crystal	space group	system	method	remark	result	experiment
hexagonal Ga1 In1 O3	P6₃/mmc, hexagonal	-	PBE0	-	calculated energy gap 3.65 eV	Ga1 In1 O3 (β-Ga2O3 type, C2/m): band gap 3.3 eV (approximate)
TlLuTe2	R-3m	on the lattice of TlSbTe2	PET-OMat-S (machine-learned potential)	-	G_VRH 17.88 GPa; E_Hill 44.49 GPa; single-crystal elastic constant C11 53.28 GPa; single-crystal elastic constant C12 14.84 GPa; single-crystal elastic constant C13 20.13 GPa; single-crystal elastic constant C33 44.09 GPa	-
AuPdSn2	P-3m1	-	PET-MAD-S 1.6 (machine-learned potential)	-	enthalpy of formation -0.31 eV/atom	-
monoclinic Ni3 Sb2 Sn2	C2/m, monoclinic	[010], [100] shear strain component = +1.5%	AM05	-	calculated energy gap 0.00 eV	-
CoCu	Fd-3m	-	DFT (LDA)	-	magnetic moment 0.73 Bohr magnetons per atom	-
trigonal ordered AlSe₀.₈₇₅S₀.₁₂₅	P3m1, trigonal	-	HSE06@PBE	-	calculated E_g^dir 2.927 eV	-
tetragonal Pb1 Si5 Sn2	P4̄2m, tetragonal	-	DFT-PBEsol	-	average DOS within approximately ±0.2 eV of the Fermi level 0.024 states/eV per atom; ν_H 0.250; aggregate compressional wave velocity V_P 4.927 km s⁻¹; shear sound speed (polycrystalline) 2.845 km s⁻¹; Θ_D (elastic) 319.4 K	-
PbGeSSe	Pmn21	-	DFT-PBEsol	doubtful	hole eff. mass (directional harmonic avg.) 0.475 m₀	-
trigonal Mg1 O3 Zn2	P3m1, trigonal	uniaxial strain ε = -3% along [11̄00]	PET-OMAD-S+D3(BJ) (machine-learned potential)	-	average volume per atom 11.5 Å³/atom	-
tetragonal F2 Fe1	P4₂/mnm, tetragonal	-	DFT-PBE	doubtful: the run may have ended in a false, metastable or unconverged electronic or spin state	maximum atom-resolved spin moment 3.434 μB	ordered moment 3.93 μB (rutile, single crystal, for Fe, high-energy nonresonant magnetic x-ray diffraction)
monoclinic Al1 Ga2 In1 P4	Pm, monoclinic	-	DFT-PBE	-	calculated E_g^dir 1.070 eV	-
trigonal La2 O2 Se1	P3̄m1, trigonal	(101̄0) in-plane biaxial strain of +0.5%	DFT-PBEsol	-	average volume per atom 20.2 Å³/atom	unstrained La2 O2 Se1 (P-3m1): volume 20.44 Å³/atom (diffraction)
tetragonal N2 O1 Ti2 Zr1	I4mm, tetragonal	(100) in-plane biaxial strain of +1%	RPBE	-	average DOS within approximately ±0.2 eV of the Fermi level 0.516 states/eV per atom; strain energy E_s 2.374 meV/atom; mean in-plane stress σ_∥ (positive = tensile) 3.255 GPa	-
rhombohedral Li2 Nb2 O3 Te3	R3, rhombohedral	-	SevenNet-l3i5 (machine-learned potential)	-	lowest zone-centre optic mode frequency (negative when imaginary) -120.5 cm-1	-
InTaSe4	P-6m2	-	rev-vdW-DF2	-	enthalpy of formation -0.41 eV/atom	-
AlI3O9	P63	-	DFT-PBEsol	without LO-TO splitting	ω_max(Γ) 797 cm-1	-